Calculated properties

TaMoS4 (#187), applied [1-100]–[11-20] shear of +2.25%; PBE+D3(BJ); density of states within about 0.2 eV of the Fermi level 0.385 states/eV per atom; energy relative to the unstrained cell 2.296 meV/atom; shear stress 1.732 GPa
MnCo2NiAl4 (#65), Cmmm configuration, 71% heteroatomic pairs; WC (remark: doubtful: it includes the strain energy of another functional's geometry); energy of formation -0.50 eV per atom
alpha-Ti; GFN1-xTB (tight binding); volume 18.3 Å³ per atom [measured: volume 17.64 Å³/atom (diffraction)]
α-quartz-type FePO4, -1.5% biaxial strain parallel to (11-20); GGA-PBEsol (remark: not the ground state); largest spin moment on one atom 3.960 μB; energy relative to the unstrained cell 1.457 meV/atom; mean in-plane stress, positive in tension -0.765 GPa [measured: FePO4 (Pnma): ordered moment 4.15 μB (for Fe, at 2 K, by neutron diffraction, on a powder)]
alpha-Fe; EAM (force field); volume 11.8 Å³ per atom [measured: volume 11.78 Å³/atom (298 K, diffraction)]
rhombohedral perovskite CsGeCl3, [1-100] axis strained uniaxially by +0.75%; GGA-PBE; volume 33.7 Å³ per atom
NdFeO3 (#221), at 20 GPa; GGA-PBEsol (remark: not the ground state); density of states within about 0.2 eV of the Fermi level 1.683 states/eV per atom; spin polarisation near the Fermi level 56.14 %; largest spin moment on one atom 2.982 μB [measured: NdFeO3 (orthorhombic perovskite, Pnma) at ambient pressure: ordered moment 4.57 μB (powder, for Fe, neutron diffraction)]
NbNi9Ga2 (#123), +2% biaxial (001) strain at constant perpendicular cell length; LAK (remark: doubtful: the average over energy may be far from the value at the Fermi level itself, and can even change the other way); density of states within about 0.4 eV of the Fermi level 0.543 states/eV per atom
Zn2Sn3O8 (#12); PET-OMat-S (machine-learned potential); volume 13.0 Å³ per atom
Ga5SbAs6 (#156); r2SCAN meta-GGA; density of states within about 0.4 eV of the Fermi level 0.246 states/eV per atom
TiPtSi2 (#47); DFT-LDA; calculated band gap 0.00 eV
Ba2Fe2OS2F2 (#139), [001] axis strained uniaxially by -2.4%; GGA-PBE; calculated band gap 0.00 eV
SnPbSSe (#156); DFT-LDA; volume 32.3 Å³ per atom
Nb2O5 (Pmmn); PBE+D2 (remark: doubtful: it includes the strain energy of another functional's geometry); energy relative to the I4/mmm structure -164.2 meV/atom
BaSrIn2O5 (#9), [100] axis strained uniaxially by +0.5%; r2SCAN meta-GGA; mean electron mass 0.30 electron masses
ScAl2F9 (P4/mmm); LAK (remark: doubtful: it includes the strain energy of another functional's geometry); energy of formation -3.99 eV per atom